PBE run on AlScN2 [Pmmn] (remark: doubtful) finished: static dielectric constant = 70
MS2 run on HfSnS2Se2, sheet, -2% uniaxial strain in its plane, at right angles to a shortest lattice vector (remark: doubtful) finished: ionization potential = 6.2 eV
RPBE run on Sc2S2Se [P-3m1] finished: electron effective mass = 1.28 m_e
PET-OMat-S (machine-learned potential) run on cubic STO [Pm-3m] (remark: without LO-TO splitting) finished: highest zone-center phonon = 509 cm-1 [expt.: highest zone-centre phonon 546 cm⁻¹ (cubic perovskite, earlier experimental reports)]